Computed values

Within HSEsol, tausonite (strontium titanium trioxide) is found to have a theoretical smallest direct gap of 3.577 eV. When it is measured, the smallest direct gap is 3.75 eV (perovskite, ellipsometry). Mg3SSe2 [#156] (-0.5% uniaxial strain along [11-20]) was studied in PBE, where its theoretical smallest direct gap equals 2.572 eV. Within PBEsol, KMgYN2 [#115] is found to have a theoretical smallest direct gap of 1.531 eV. Mg2Cd2S3Se [#65] (-2% biaxial strain in the (010) plane) was studied in r2SCAN, where its theoretical smallest direct gap equals 0.581 eV.